Calculated properties

## TiSiC2 (space group P3m1, trigonal)
MACE-MPA-0 (machine-learned potential) results
B0: 155 GPa

## YGaN2 (space group P-4m2, tetragonal)
PET-OMAD-S (machine-learned potential) results
remark: without LO-TO splitting
highest optical phonon frequency at Γ: 589 1/cm

## CaBe2As2 (space group P-3m1, trigonal)
HSE06@PBE results
calculated lowest direct bandgap: 2.283 eV

## rock-salt NaCl
PBE+D3(BJ) results
average volume per atom: 22.1 Å³/atom
experimental value: volume = 22.43 Å³/atom (298 K, diffraction)

## scheelite calcium wolframate
PET-OMAD-S (machine-learned potential) results
C44: 28.00 GPa
highest Γ-point phonon frequency of the simulation cell: 897.2 1/cm
Poisson's ratio from the Hill-averaged bulk and shear moduli: 0.345
polycrystalline P-wave velocity: 4.389 km s⁻¹
speed of sound (shear waves, polycrystal): 2.136 km s⁻¹
elastic Debye temperature θD: 305.3 K
experimental value: C44 = 34 GPa (single crystal, 293 K), Poisson's ratio = 0.31 (tetragonal, 293 K, Hill average of measured adiabatic single-crystal elastic constants), longitudinal speed of sound = 4.553 km/s (tetragonal, 295 K, Hill average of single-crystal elastic constants), transverse speed of sound = 2.466 km/s (tetragonal, 293 K, Hill average of single-crystal elastic constants), Debye temperature = 349.1 K (tetragonal, 293 K, from elastic constants, Hill average of measured adiabatic single-crystal elastic constants)

## cadmium germanium nitride (CdGeN2) (space group R-3m, rhombohedral)
HSE06@PBE results
calculated VBM–CBM gap: 1.24 eV

## IrCu (space group P-6m2, hexagonal)
PET-OMAD-S (machine-learned potential) results
formation energy per atom: 0.10 eV/atom

## carborundum (SiC) (space group P3m1, trigonal), +1% uniaxial strain along [1-100]
GFN1-xTB (tight binding) results
energy relative to the unstrained structure: 1.191 meV per atom
tension-positive uniaxial stress: 3.309 GPa

## beta-beryllium monoxide
GW (G₀W₀@PBE) results
calculated lowest direct bandgap: 10.04 eV
experimental value: BeO (wurtzite, P63mc): band gap = 10.6 eV

## K2MgC2O6 (space group R-3m, rhombohedral)
PBEsol results
formation energy per atom: -1.99 eV/atom

## AlB2-type magnesium diboride (space group P6/mmm, hexagonal)
PET-OMAD-S (machine-learned potential) results
G_Hill: 121.8 GPa
isotropic Young's modulus in the Voigt–Reuss–Hill (VRH) scheme: 288.7 GPa
C11: 442.8 GPa
C12: 77.42 GPa
C13: 16.33 GPa
C33: 305.4 GPa
experimental value: shear modulus = 115.6 GPa (polycrystal, 295 K, resonant ultrasound spectroscopy), Young's modulus = 273.5 GPa (ceramic, resonant ultrasound spectroscopy)

## HfZrN2 (space group P4/nmm)
PBEsol results
C33: 606.8 GPa
C44: 126.6 GPa
Poisson's ratio from the Hill-averaged bulk and shear moduli: 0.250
polycrystalline P-wave velocity: 6.836 km s⁻¹
speed of sound (shear waves, polycrystal): 3.948 km s⁻¹
elastic Debye temperature θD: 576.4 K

## L12 scandium trialuminide
PET-MAD-S 1.6 (machine-learned potential) results
remark: without LO-TO splitting
highest optical phonon frequency at Γ: 336 1/cm

## CdCSe3 (space group R-3c, rhombohedral)
SevenNet-0+D3(BJ) (machine-learned potential) results
remark: without LO-TO splitting
highest optical phonon frequency at Γ: 778 1/cm

## FeSeS (space group P2/m, monoclinic), 1 + 1 superlattice
HSE06 results
calculated VBM–CBM gap: 1.36 eV

## wurtzite aluminium nitride (space group P6_3mc, hexagonal), -2% biaxial strain in the (0001) plane
PBEsol results
frequency of the lowest Γ-point optical mode (negative values denote imaginary frequencies): 224.5 1/cm
mean phonon thermal conductivity κph at a temperature of 300 K: 363.1 W m⁻¹ K⁻¹
phonon thermal conductivity perpendicular to the c-axis at 300 K: 375.0 W m⁻¹ K⁻¹
lattice contribution to the c-axis thermal conductivity at 300 K: 339.5 W m⁻¹ K⁻¹
average κL at 300 K (isotopically pure): 363.7 W m⁻¹ K⁻¹
experimental value: unstrained AlN (P63mc): thermal conductivity = 285 W/(m K) (295 K), thermal conductivity = 250 W/(m K) (ceramic), thermal conductivity = 180 W/(m K) (substrate ceramic)

## TiTaZrAl5 (space group P4/mmm, tetragonal)
PET-OMAD-S (machine-learned potential) results
formation energy per atom: -0.35 eV/atom

## zinc-blende gallium monoarsenide (space group F-43m, cubic)
PET-OMAD-S+D3(BJ) (machine-learned potential) results
average volume per atom: 22.0 Å³/atom
experimental value: volume = 22.59 Å³/atom (diffraction)

## SrZn2As2 (space group P-3m1, trigonal)
PBEsol results
B0: 61 GPa

## half-Heusler TiCoSb (space group F-43m), at 8 GPa
r²SCAN results
remark: without LO-TO splitting
highest optical phonon frequency at Γ: 286 1/cm
experimental value: TiCoSb (half-Heusler, F-43m) at ambient pressure: highest zone-centre phonon = 264 cm⁻¹ (300 K, Raman spectroscopy)

## NbSiAs (space group P4/nmm, tetragonal), at 2 GPa
PBEsol results
average volume per atom: 15.7 Å³/atom
experimental value: NbSiAs (P4/nmm) at ambient pressure: volume = 16.04 Å³/atom (diffraction)

## TaNbC2 (space group P4/mmm), 1 + 1 superlattice
r²SCAN results
average volume per atom: 11.2 Å³/atom

## ScInAlN3 (space group P3m1), +3% uniaxial strain along [0001]
HSE03 results
calculated VBM–CBM gap: 2.45 eV

## rutile ZnF2 (space group P42/mnm)
PBEsol results
average volume per atom: 11.7 Å³/atom
experimental value: volume = 11.55 Å³/atom (diffraction)

## YAlN2 (space group P3m1, trigonal)
PBEsol results
me*: 0.25 m₀

## alpha-gallium mononitride, -2% uniaxial strain along [0001]
PBEsol results
average volume per atom: 11.2 Å³/atom
experimental value: unstrained GaN (P63mc): volume = 11.52 Å³/atom (diffraction)

## Mo2TaWN2 (space group P4mm, tetragonal)
PBE results
average volume per atom: 12.4 Å³/atom

## CdCl2-type cadmium dibromide, +4.5% uniaxial strain along [11-20]
LDA results
me*: 0.23 m₀

## GaAlN2 (space group P3m1, trigonal), +1.2% biaxial strain in the (0001) plane
optB88-vdW results
me*: 0.22 m₀

## zinc monoxide (ZnO) (space group F-43m, cubic), at 5 GPa
HSE06@PBE results
calculated lowest direct bandgap: 2.542 eV
experimental value: ZnO (zinc blende, F-43m) at ambient pressure: band gap = 3.27 eV

## LuPd2Sn (space group Fm-3m, cubic)
PBEsol results
density of states within about 0.2 eV of the Fermi energy: 0.443 states/eV per atom
average Fermi velocity: 5.783 10⁵ m/s
G_Hill: 31.85 GPa
isotropic Young's modulus in the Voigt–Reuss–Hill (VRH) scheme: 88.49 GPa
C11: 155.5 GPa
C12: 121.5 GPa

## WRuN (space group P4/nmm, tetragonal)
PET-OMat-S (machine-learned potential) results
frequency of the lowest Γ-point optical mode (negative values denote imaginary frequencies): 88.27 1/cm